First-principles data

[HSE06 hybrid DFT] VMo3B4 (space group P-1): calculated band gap = 0.00 eV
[N12] In4Se3 (space group Pnnm, no. 58), applied [010]–[001] shear of +5.4%: calculated band gap = 0.28 eV [observed: unstrained In4Se3 (Pnnm): band gap 0.65 eV]
[BLYP] LaTiPt2Ge2 (space group P-3m1, no. 164): calculated band gap = 0.00 eV
[DFT (PBEsol)] LiCu3 (space group Pm-3m, no. 221): calculated band gap = 0.00 eV
[r2SCAN+rVV10] C24H12 (space group P21/c), at 4 GPa: calculated band gap = 2.18 eV [observed: C24H12 (P21/c): optical gap 2.8 eV (film, 100 nm, electron energy-loss spectroscopy)]
[GW (G0W0 from r2SCAN)] Y3NbO7 (space group Cmcm): calculated band gap = 4.77 eV
[r2SCAN meta-GGA] CrB-type WB, +0.8% axial strain in the [010] direction: calculated band gap = 0.00 eV [observed: unstrained WB (Cmcm): band gap 0 eV (a metal, no gap)]
[HSE06 hybrid DFT] Zn2SSe (space group Cm, no. 8), Cm configuration, 44% heteroatomic pairs: calculated band gap = 2.65 eV
[HSE06 hybrid DFT] B2 CoFe, +1.6% axial strain in the [001] direction: calculated band gap = 0.00 eV [observed: unstrained CoFe (phase not stated): band gap 0 eV (metallic, no gap)]
[DFT (PBEsol)] TlCu2InCl6 (space group R-3, no. 148), -1.5% axial strain in the [11-20] direction: calculated band gap = 1.18 eV
[DFT-LDA] anatase-type SnO2, fixed ZrO2 cell: calculated band gap = 1.13 eV [observed: unstrained SnO2 (P42/mnm): band gap 3.6 eV (bulk)]
[DD-RSH-CAM] ZnO (space group F-43m), +3.38% shear strain between [110] and [001] (remark: doubtful: differences from other cells or methods may come from unequal k-meshes, smearings or other settings): calculated band gap = 3.15 eV [observed: unstrained ZnO (zinc blende, F-43m): band gap 3.27 eV]
[HSE06 hybrid DFT] Y4Sn3Si5 (space group C2, no. 5): calculated band gap = 0.00 eV
[HSE06+D3(BJ)] VTaCTe2 (space group P3m1, no. 156): calculated band gap = 0.00 eV
[HSE06@PBE] BiOF, sheet: calculated band gap = 5.18 eV
[HSE06 hybrid DFT] TaNbO5 (space group Cm, no. 8): calculated band gap = 4.39 eV